Formula & Symmetry & Case & experiment & Theory & Result \\
\hline
(010)-oriented WAs₂ surface & C2/m, no. 12 & 4.9 Å thick & - & DFT-HSE06 & DOS within ~0.2 eV of EF 0.292 states/eV per atom \\
(010)-oriented FeCoPt₂ surface & Cm, no. 8 & 6.7 Å thick & - & SevenNet-l3i5 (machine-learned potential) & surface energy per unit area 2.0 J m-2 \\
(001)-oriented FeNi₂ surface & Cmcm, no. 63 & 3.5 Å thick & - & DFT-HSE06 & calculated band gap 0.0 eV \\
MnRuCoSn & F-43m, no. 216 & - & - & HSE12s & DOS within ~0.2 eV of EF 0.391 states/eV per atom; spin polarization around the Fermi energy -27.07 %; largest local spin magnetic moment μ_spin 4.184 Bohr magnetons \\
CrPt₃ & P6₃/mmc, no. 194 & - & CrPt3 (Pm-3m): volume 14.52 Å³/atom (diffraction) & DFT-PBEsol & V/N 14 A^3/atom \\
Yb₃Ag₂HgGe₃ & Amm2, no. 38 & - & - & DFT-HSE06 & V/N 22 A^3/atom \\
PtCu₈ & I4/mmm, no. 139 & - & - & MEAM (force field) & incompressibility 149 GPa \\
Nb3S & C2 & Se substituting for S, 1 in 8 & - & DFT-PBEsol & ΔE_sub 1.1 eV \\